First-principles data

Calculations on Hg1 S3 Sn2 in I4/mmm with HSE03+SOC yield a theoretical bandgap of 0.00 eV.
Calculations on As1 In5 Sb4(11-20) in R-3m (8.4 Å film) with r²SCAN yield a theoretical bandgap of 0.00 eV.
With HSE06, we obtain for the (010) surface of Sc6AsS5 in C2/m (5.5 Å film) a theoretical bandgap of 0.00 eV.
With r2SCAN+D3(BJ), we obtain for the (11-20) surface of InAl3PAs3 in P3m1 (4.0 Å film) a theoretical bandgap of 2.28 eV.
Calculations on a (110) film of Rb2TeO2F4 (about 10 Å thick ({10-10} on the underlying hexagonal axes)) with LDA yield a theoretical bandgap of 2.96 eV.
Calculations on O1 S2 Sb2(110) in Cmc2_1 (7.4 Å film) with HSE06 yield a theoretical bandgap of 2.94 eV.
Calculations on Cu3 Sn1(10-10) in P6_3/mmc (14.3 Å film) with HSE06 yield a theoretical bandgap of 0.00 eV. In experiments on bulk Cu3 Sn1 (Cmcm), the band gap is 0 eV (metallic, no gap).
Calculations on Mo6 V1(10-11) in R-3m (11.2 Å film) with HSE12s yield a theoretical bandgap of 0.00 eV.
Calculations on Mg1 N2 V1(10-10) in R-3m (5.0 Å film) with r²SCAN yield a theoretical bandgap of 0.00 eV.
With r²SCAN, we obtain for the (0001) surface of Fe2O3 in R-3c (6.6 Å film) a theoretical bandgap of 0.00 eV. Measurements on bulk Fe2O3 (hematite, R-3c) find a band gap of 2.2 eV (direct).
With PBEsol, we obtain for Al1 Fe5 Mn2(100) in I4/mmm (7.7 Å film) a theoretical bandgap of 0.00 eV.
Calculations on Ca1 La4 N4(101) in I4/m (8.9 Å film) with r²SCAN yield a theoretical bandgap of 0.00 eV.